Simulation summary

Formula, Space group, Case, Functional, Calculated band gap [eV], experiment
W4NbS5Se5, No. 8, -, TM, 0.00, -
VO2, P-1, -, PBEsol, 0.00, band gap = 0.6 eV (infrared micro-reflectance and micro-ellipsometry)
Pd6Zn2B, -, "(111) film, about 9 Å thick (on the ordered crystal's own axes), with Rh for the outermost Pd", HSE12s, 0.00, -
MgSb2F8, C2/m, "sheet, 1 layer", rVV10, 5.16, -
PbMgBr4, No. 10, "2D slab, 1 ML", rVV10, 2.90, -
BaHOBr, No. 62, "(010) face, 6.5 Å thick film", HSEsol+SOC, 5.23, -
Pt2ZrSe5Te, No. 8, "2D slab, 2 layers thick", HSE06+D3, 1.05, -
Al6AgIn5Ti4, No. 69, -, PBEsol, 0.00, -
ferroelectric orthorhombic zirconium dioxide, -, -, HSEsol, 5.47, ZrO2 (phase not stated): band gap = 5.8 eV (gate oxide)
NbRh, -, "(101) film, about 11 Å thick, with Ta for the outermost Nb", HSEsol, 0.00, -
MgSc3In2, -, "(110) film, about 8 Å thick, with Al for the outermost In", vdW-DF3-opt2, 0.00, -
MoTaS4, No. 7, "2D slab, 2 layers thick", TASK, 0.00, -
PdMg2, No. 140, "(100) face, 12.6 Å thick film", HSE06, 0.00, -
NiMnSrGe2, No. 119, "(100) face, 8.3 Å thick film", HSE06, 0.00, -
thorium nitride fluoride, No. 166, "(10-10) face, 6.9 Å thick film", r2SCAN+SOC, 1.74, bulk ThNF (R-3m): band gap = 3.0 eV (approximate experimental value)
Zn2CaSrSi2, No. 164, "(11-20) face, 4.2 Å thick film", HSE06, 0.28, -
Ta3Mo, -, "(001) film, about 11 Å thick ({332} on the underlying cubic axes), with Hf for the outermost Ta", r2SCAN, 0.00, -
NiIr2, No. 62, "(001) face, 15.8 Å thick film", HSE06, 0.00, -
ordered Cd0.5Zn0.5S, No. 26, "(110) face, 10.2 Å thick film", LDA, 1.85, -
Ni4Pt3PdCo, No. 42, -, HSE06, 0.00, -
RuCo4Al5, P4/mmm, "(110) surface, 8.1 Å film", HSE06, 0.00, -
CdS, Pmmn, "(010) surface, 12.7 Å film", HSEsol+SOC, 2.38, bulk CdS (P63mc): band gap = 2.4 eV (295 K)
InZn2Sc3, No. 123, -, PBEsol, 0.00, -
Sn6Mg5Ca, -, "(010)-oriented film, thickness ≈ 14 Å, indexed as {110} in the underlying tetragonal cell, Li substituted for the outermost Mg", HSE06, 0.00, -